PET-OMat-S+D3(BJ) (machine-learned potential) run on trigonal Sn2TeS6 [P-31m] finished: atomic volume = 23.2 Å^3/atom
HISS run on tetragonal Na2BaSrSb2 [P-4m2] finished: atomic volume = 39.2 Å^3/atom
r2SCAN+D3(BJ) run on monoclinic Cu2Ga4As2Se3S [C2] finished: atomic volume = 21.2 Å^3/atom
r2SCAN+SOC run on BaLaPd2P2 [P-3m1], at 3 GPa finished: atomic volume = 22.0 Å^3/atom
HSE run on tetragonal WRu2Ni [I4/mmm] finished: atomic volume = 13.2 Å^3/atom
r2SCAN+SOC run on monoclinic V3Zn6Al2Ga [C2/m] finished: atomic volume = 13.7 Å^3/atom
GGA-PBEsol run on tetragonal ordered Fe3Sn0.5Si0.5 [P4/mmm] finished: atomic volume = 11.8 Å^3/atom
GGA-PBEsol run on tetragonal RuPt2Au [P4/mmm] finished: atomic volume = 15.1 Å^3/atom
GGA-PBEsol run on hexagonal TiMo2AlC2 [P6_3/mmc] finished: atomic volume = 11.9 Å^3/atom
r2SCAN+rVV10 run on hexagonal HfSe2 [P6_3mc] finished: atomic volume = 25.6 Å^3/atom
HSE run on tetragonal TaRuAu [I4mm] finished: atomic volume = 16.2 Å^3/atom
EAM (force field) run on MoSi2-type Au2Al, (110) in-plane biaxial strain of +2% finished: atomic volume = 17.7 Å^3/atom
HISS run on BaNbNO2 [P4mm] finished: atomic volume = 14.4 Å^3/atom
HSE run on cotunnite HfO2 [Pnma], (001) in-plane biaxial strain of +2.4% finished: atomic volume = 10.2 Å^3/atom; vs observed: unstrained HfO2 (P21/c): volume = 11.53 Å³/atom (diffraction)
SevenNet-l3i5 (machine-learned potential) run on orthorhombic Ba2AlInO5 [Fmm2] finished: atomic volume = 16.3 Å^3/atom; vs observed: Ba2AlInO5 (P63/mmc): volume = 15.78 Å³/atom (diffraction)
HSE run on orthorhombic HfTi3Zr4N2 [Fmmm] finished: atomic volume = 16.8 Å^3/atom
HSEsol run on Ca3GaN3 [P4/mmm] finished: atomic volume = 16.0 Å^3/atom
SevenNet-l3i5 (machine-learned potential) run on trigonal NbRuMo [P3m1] finished: atomic volume = 16.0 Å^3/atom
GGA-PBEsol run on orthorhombic ordered AlAs0.6Sb0.4 [Imm2], (001) in-plane biaxial strain of +2% finished: atomic volume = 25.8 Å^3/atom
HSE run on trigonal Li2TeF6 [P-31m] finished: atomic volume = 11.6 Å^3/atom
r2SCAN+D3(BJ) run on delafossite YCuO2 [R-3m], +2% strain applied along the [11-20] axis finished: atomic volume = 15.3 Å^3/atom
SevenNet-0 (machine-learned potential) run on chalcopyrite MgGeP2 finished: atomic volume = 22.6 Å^3/atom
HSE run on rhombohedral Lu2Se3 [R-3c] finished: atomic volume = 27.4 Å^3/atom
SevenNet-0 (machine-learned potential) run on Mg2SiTeSe3 [Cm] finished: atomic volume = 28.9 Å^3/atom